Computed values

Calculations on SbNbTe5 in Pm with PBE yield a hole mass (harmonic mean over directions) of 0.408 m_e. With PBE, we obtain for CaNi4Sb12 in Im-3 a net magnetic moment of 0.00 μB per atom. With LDA, we obtain for LiPtZn2 in Fm-3m, no. 225 a density of states within about 0.2 eV of the Fermi level of 0.305 states/eV per atom and a mean Fermi velocity of 10.02 10⁵ m/s. Calculations on Cs4RhCuC4 in P-3m1 with PBEsol (remark: doubtful) yield a mean electron effective mass of 0.52 electron masses. Calculations on AsGa4N2P in Pm, no. 6 ((010)-plane biaxial strain: +1.6%) with PBEsol yield a density of states within about 0.2 eV of the Fermi level of 0.116 states/eV per atom, an energy relative to the unstrained cell of 5.134 meV/atom and a mean in-plane stress, positive in tension of 3.068 GPa. Calculations on a sheet of Sc2Sn2S5 (on the lattice of Sc2Ge2S5) with LDA yield a density of states within about 0.2 eV of the Fermi level of 0.135 states/eV per atom. With MS2, we obtain for Fe3MoO12Sr4 in P4/mmm, no. 123 a density of states within about 0.4 eV of the Fermi level of 0.235 states/eV per atom, a spin polarisation near the Fermi level of -75.07 % and a largest spin moment on one atom of 1.375 μB. Calculations on Lu2HfSiO7 in Cm with HSEsol yield a computed band gap of 6.02 eV. With PBE+D3, we obtain for Ga4S3Se in P3m1, no. 156 ((0001)-plane biaxial strain: -1.6%) a hole mass (harmonic mean over directions) of 0.382 m_e. With PBEsol, we obtain for Co2NiPd in P21/m, no. 11 ((100)-plane biaxial strain: -1%) a lattice constant a of 5.137 Å, a lattice constant b of 2.543 Å, a lattice constant c of 6.992 Å, a density of 10.29 g/cm³, a mean distance to the nearest neighbour of 2.437 Å and a shortest distance from Ni to its first shell of neighbours of 2.455 Å. With optB86b-vdW, we obtain for Mo3ReS5Se3 in Pm, no. 6 ((001)-plane biaxial strain: +1.5%) a computed band gap of 0.00 eV. Calculations on MgZn5S6 in Cm with PBE yield a shortest distance from S to its first shell of neighbours of 2.346 Å and a longest distance from S to its first shell of neighbours of 2.450 Å. With vdW-DF-cx, we obtain for h-BN ((0001)-plane biaxial strain: +1.2%) an energy relative to the unstrained cell of 8.452 meV/atom and a mean in-plane stress, positive in tension of 12.70 GPa. With PBE, we obtain for Ge2HfO8Zr in I-4, no. 82 ((001) biaxial strain, ε_∥ = +1.5%, ε_⊥ = 0) a computed band gap of 3.91 eV. With PBE, we obtain for NaSb in Fd-3m a density of 4.260 g/cm³, a mean distance to the nearest neighbour of 3.322 Å, a lattice constant a of 7.671 Å and a mean distance from the Sb site to its 8 nearest neighbours of 3.322 Å. In experiments on NaSb (monoclinic, P21/c), the density is 4.03 g/cm³ (calculated density). Calculations on O4VW in P-6m2, no. 187 with r2SCAN yield a density of states within about 0.2 eV of the Fermi level of 0.216 states/eV per atom, a spin polarisation near the Fermi level of -58.36 % and a largest spin moment on one atom of 0.792 μB. With PET-OMAD-S+D3(BJ) (machine-learned potential), we obtain for beta-cristobalite O2Si in Fd-3m, no. 227 ((111)-plane biaxial strain: -0.5%) a volume of 16.9 Å³ per atom. In experiments on unstrained O2Si (Fd-3m), the volume is 15.04 Å³/atom (diffraction). With CHGNet 0.3.0 (machine-learned potential), we obtain for Mn3O6S in R-3, no. 148 (remark: not the ground state) a lowest optical phonon at the zone centre (negative if imaginary) of 105.0 cm⁻¹. Calculations on S2SeZn3 in Imm2, no. 44 ((010)-plane biaxial strain: -2%) with PBE0@PBE yield a computed band gap of 3.65 eV. With GW (G₀W₀@PBE), we obtain for BO4V in I-4, no. 82 (+1.6% axial strain in the [110] direction) a computed smallest direct gap of 5.263 eV. With LDA, we obtain for CaHg2P2 in I4/mmm, no. 139 a density of states within about 0.2 eV of the Fermi level of 0.350 states/eV per atom. Calculations on C2SiSn in P63mc, no. 186 with PBEsol yield a hole mass (harmonic mean over directions) of 0.507 m_e. Calculations on C4GeSi3 in Pmm2, no. 25 with rev-vdW-DF2 yield a formation energy of 0.43 eV per atom. Calculations on AlInN7Sc5 in Cm, no. 8 ((001)-plane biaxial strain: -1.6%) with r2SCAN yield a longest distance from Al to its first shell of neighbours of 2.148 Å and a strain normal to the (001) plane of 0.800 %. Calculations on Fe6Nb7 μ phase with PET-OMat-S (machine-learned potential) yield a bulk modulus of 156 GPa. With PBE, we obtain for rutile-type O2W ((001)-plane biaxial strain: +1.2%) an energy relative to the unstrained cell of 6.353 meV/atom and a mean in-plane stress, positive in tension of 7.678 GPa. With PBE, we obtain for SSe5Ti3 in P3m1, no. 156 a density of states within about 0.2 eV of the Fermi level of 0.286 states/eV per atom. With PBE, we obtain for FeNi3 in Pmmn, no. 59 a net magnetic moment of 1.14 μB per atom. When FeNi3 (Cu3Au type, Pm-3m) is measured, the saturation moment per atom is 1.2 μB (0 K, ordered state). Calculations on 2H-CSi in P63mc, no. 186 ((11-20)-plane biaxial strain: +2%) with MACE-MPA-0 (machine-learned potential) yield a volume of 11.0 Å³ per atom. As measured, unstrained CSi (P63mc) has a volume of 10.34 Å³/atom (diffraction). Calculations on cubic K3Sb in Fm-3m, no. 225 (P = 4 GPa) with PBE+D3 (remark: doubtful) yield a hole mass (harmonic mean over directions) of 0.901 m_e. With GFN1-xTB (tight binding), we obtain for InN in F-43m a shear modulus (Hill average) of 30.82 GPa, a Young's modulus (Hill average) of 81.63 GPa, an elastic constant C11 of 110.4 GPa, an elastic constant C12 of 60.99 GPa, an elastic constant C44 of 35.71 GPa and a Poisson's ratio (Hill average) of 0.324. Calculations on HfO4Zr in P-4m2, no. 115 with PBEsol yield a formation energy of -3.53 eV per atom.